| compound | space group | functional | volume per atom [Å^3/atom] | expt. |
|---|---|---|---|---|
| intermetallic HfPtBi | F-43m | r²SCAN+rVV10 | 23.0 | - |
| PSe2 | P-3m1 | optB86b-vdW | 21.4 | - |
| IrScSeS2 | Pnma | DFT-r2SCAN | 17.7 | - |
| mercury molybdenum oxide (Hg2MoO4) | P2/c | DFT-HSE06 | 21.6 | - |
| CaMgAg4 | F-43m | DFT-r2SCAN | 20.6 | - |
| vanadium gold nitride (V4Au5N3) | P-6m2 | DFT-r2SCAN | 12.8 | - |
| intermetallic Mn2Fe3Al3 | C2/m | DFT-r2SCAN | 12.8 | - |
| Mo2NbHg2KTe2Se4 | Cm | DFT-r2SCAN | 25.1 | - |
| Cs2BeGeTe4 | Cc | r²SCAN+rVV10 | 37.1 | - |
| potassium niobium oxide (KNbO3) | R-3 | r²SCANh | 15.1 | KNbO3 (P4mm): volume = 12.98 Å³/atom (diffraction) |
| magnesium titanium molybdenum oxide (MgTiMoO6) | P21212 | r²SCANh | 10.7 | - |
| IrSiSe3 | P-31m | r²SCAN+rVV10 | 22.0 | - |